Task: estimate the BLYP result for rhombohedral CuNiSrZn (R3m, rhombohedral).
Answer: volume per atom 21.1 A^3/atom

Task: estimate the PET-OMat-S (machine-learned potential) result for tetragonal InMg2PtSr (I4mm, tetragonal).
Answer: volume per atom 25.3 A^3/atom

Q: What does DFT-HSE06 give for tetragonal CdHfRu2 (P4/mmm, tetragonal)?
A: The volume per atom is 16.4 A^3/atom.

Task: estimate the DFT-HSE06 result for Mg3ZrTi2Pd6 (Immm).
Answer: volume per atom 16.2 A^3/atom

Task: estimate the DFT-PBEsol result for tetragonal AgBa2CuN (P4/mmm, tetragonal).
Answer: volume per atom 23.8 A^3/atom

Task: estimate the vdW-DF-cx result for hexagonal W2O3 (tungsten(III) oxide) (P63/mmc, hexagonal).
Answer: volume per atom 11.4 A^3/atom

Q: What does MACE-MPA-0 (machine-learned potential) give for rhombohedral NiPd2Sn4 (R-3m, rhombohedral)?
A: The volume per atom is 21.1 A^3/atom.

Q: What does MACE-MPA-0 (machine-learned potential) give for triclinic O7P4Pd2S5 (P1, triclinic)?
A: The volume per atom is 17.6 A^3/atom.

Q: What does MACE-MPA-0 (machine-learned potential) give for YHfAu2Ge2 (P-3m1)?
A: The volume per atom is 20.1 A^3/atom.

Task: estimate the HISS result for NaMoAl2F6 (Fm-3m).
Answer: volume per atom 15.7 A^3/atom

Measurements on unstrained TlPF6 (Pa-3) find a volume of 15.64 Å³/atom (diffraction).
Task: estimate the optB88-vdW result for TlPF6 (R-3m) (+1.6% biaxial strain in the (0001) plane).
Answer: volume per atom 15.3 A^3/atom

Task: estimate the rVV10 result for trigonal Pt3SSe2Te3 (P3m1, trigonal) (uniaxial strain ε = +3% along [1-100]).
Answer: volume per atom 23.8 A^3/atom